Calculated properties

HSE06 run on Na2 O10 Te2 U1 (C2/m, no. 12) finished: computed minimum direct band gap = 4.04 eV
HSE06 run on RhHf6Mo11O48 (Cm) finished: computed minimum direct band gap = 1.92 eV
HSE06 run on Ca6 O8 Ru1 (Fm-3m, no. 225) finished: computed minimum direct band gap = 2.15 eV
r2SCAN+rVV10 run on Cd1 S4 Zn3 (P-43m, no. 215) finished: computed minimum direct band gap = 2.28 eV [measured: Cd0.25Zn0.75S (alloy, P63mc): band gap = 3.2 eV (film, optical absorption)]
HSE06 run on SiCH4Br (Pbca, no. 61) finished: computed minimum direct band gap = 6.19 eV, computed band-gap energy (incl. SOC) = 6.13 eV, density ρ = 1.64 g/cc, energy relative to competing phases = 88 meV per atom
HSE06 run on O6 Rb1 (C2/c, no. 15) finished: computed minimum direct band gap = 0.49 eV
HSE06 run on Ag1 In1 Te3 Zn1 (Cm, no. 8) finished: computed minimum direct band gap = 0.97 eV
HSE06 run on Bi1 Ca2 Cr1 O6 (P2_1/c, no. 14) finished: computed minimum direct band gap = 2.42 eV, computed band-gap energy (incl. SOC) = 2.34 eV
HSE06 run on BaB4Se7 (Pmn21) finished: computed minimum direct band gap = 3.06 eV, computed band-gap energy (incl. SOC) = 2.95 eV
HSE06 run on CuTaS3 (Pnma) finished: computed minimum direct band gap = 1.15 eV, computed band-gap energy (incl. SOC) = 1.13 eV [measured: optical gap = 1.0 eV (roughly, at an unstated temperature, by diffuse reflectance, on a powder)]
HSE06 run on O4 Ti2 V1 (Fdd2, no. 43) finished: computed minimum direct band gap = 1.51 eV, density ρ = 4.77 g/cc, energy relative to competing phases = 29 meV per atom
HSE06 run on N1 O6 Ta3 (Cm, no. 8) finished: computed minimum direct band gap = 3.73 eV
HSE06 run on Al1 As1 S1 Zn1 (Pca2_1, no. 29) finished: computed minimum direct band gap = 2.91 eV, computed band-gap energy (incl. SOC) = 2.84 eV, density ρ = 3.87 g/cc, energy relative to competing phases = 7 meV per atom
HSE06 run on Ca1 Ge2 O5 (Pbam, no. 55) finished: computed minimum direct band gap = 4.88 eV
r2SCAN+rVV10 run on Hf2 Mo1 O6 (P2_1/c, no. 14), spin polarisation off finished: computed minimum direct band gap = 0.41 eV
HSE06 run on Ge1 In2 N4 Zn1 (I-42m, no. 121) finished: computed minimum direct band gap = 1.52 eV
HSE06 run on CsCuSe4 (P212121) finished: computed minimum direct band gap = 1.99 eV, computed band-gap energy (incl. SOC) = 1.90 eV
HSE06 run on Li1 N3 (C2/m, no. 12) finished: computed minimum direct band gap = 5.51 eV
HSE06 run on MnSn4Se5 (I4) finished: computed minimum direct band gap = 0.93 eV
HSE06 run on Al1 Ga1 Se3 (Cc, no. 9) finished: computed minimum direct band gap = 2.51 eV, computed band-gap energy (incl. SOC) = 2.46 eV
HSE06 run on Sb2Se2S (Pnma) finished: computed minimum direct band gap = 1.72 eV [measured: Sb2Se2S (alloy, Pnma): band gap = 1.25 eV (nanostructure, optical absorption)]
HSE06 run on AgMgInSe3 (Cm) finished: computed minimum direct band gap = 1.25 eV, computed band-gap energy (incl. SOC) = 1.21 eV
HSE06 run on ZnTiNb2O8 (P2) finished: computed minimum direct band gap = 4.28 eV
HSE06 run on Ca3PdAs2 (Pnma) finished: computed minimum direct band gap = 0.70 eV, computed band-gap energy (incl. SOC) = 0.70 eV